Calculated properties

Experimentally, unstrained Ca3SiO (Pnma) has a volume of 20.98 Å³/atom (diffraction). We ran SOGGA on orthorhombic Ca$_{3}$SiO (#74) (uniaxial strain ∥ [010]: +0.5%) and found that its volume is 20 Å³ per atom.
We ran DFT (PBEsol) on trigonal ZrSn$_{2}$O$_{6}$ (#162) and found that its volume is 12 Å³ per atom.
We ran r2SCAN meta-GGA on tetragonal RbCdCl$_{2}$Br (#123) (uniaxial strain ∥ [001]: +1%) and found that its volume is 30 Å³ per atom.
We ran PET-OMat-S (machine-learned potential) on rhombohedral GeSb$_{2}$Te$_{4}$ (GST-124) (#166) (under biaxial strain of +1.5% in the (0001) plane) and found that its volume is 30 Å³ per atom.
We ran DFT (PBEsol) on tetragonal TaW$_{2}$Mo$_{5}$ (#139) and found that its volume is 16 Å³ per atom.
Experimentally, unstrained Co2B (I4/mcm) has a volume of 8.85 Å³/atom (diffraction). We ran HSE06 hybrid DFT on tetragonal Co$_{2}$B (dicobalt boride) (#140) (uniaxial strain ∥ [110]: +1%) (remark: doubtful) and found that its volume is 9 Å³ per atom.
We ran r2SCAN meta-GGA on monoclinic ZrTaV$_{2}$GeSi (#6) and found that its volume is 16 Å³ per atom.
We ran SevenNet-0+D3(BJ) (machine-learned potential) on AsCF₅N₂OTe₂ (P2₁/c) (remark: doubtful: it relaxed to a cell whose proportions differ from the given one's by over 8%) and found that its volume is 15 Å³ per atom.